formula & space group & system & functional & remark & result & observed \\
\hline
ordered In0.75Sc0.25N & P3m1, trigonal & keeping the In3AlN4 lattice & PBEsol & - & CBM effective mass 0.13 m0 & - \\
CdAs2O6 & P-31m & - & HSE06@PBE & - & calculated E_g^dir 4.280 eV & - \\
Ba2O6SbTa & Fm-3m, cubic & pressurized to 2.5 GPa & SevenNet-l3i5 (machine-learned potential) & - & V/N 15.6 A^3/atom & - \\
SnSi11 (tin silicide) & C222, orthorhombic & (001) biaxial strain, ε = +1.6% & r²SCAN & doubtful & E_strained − E_unstrained 5.358 meV/atom & - \\
ordered PbS0.5Se0.5 & Pmmn, orthorhombic & keeping the Sn2SSe lattice & B3PW91 & - & calculated E_g^dir 1.154 eV & unstrained PbS0.5Se0.5 (alloy, Fm-3m): band gap 0.33 eV (300 K) \\
NbO2 (niobium oxide) & C2/m, monoclinic & - & PBEsol & - & minimum nearest-neighbour distance for Nb 1.786 angstrom & - \\
Ge2TeSe & - & sheet, +1% uniaxial strain along a shortest lattice vector & rSCAN & doubtful & conduction band minimum below the vacuum level 3.66 eV & - \\
MoSn3S8 (molybdenum tin sulfide) & R-3m, rhombohedral & - & PW91 & - & bulk modulus B_0 34 GPa & - \\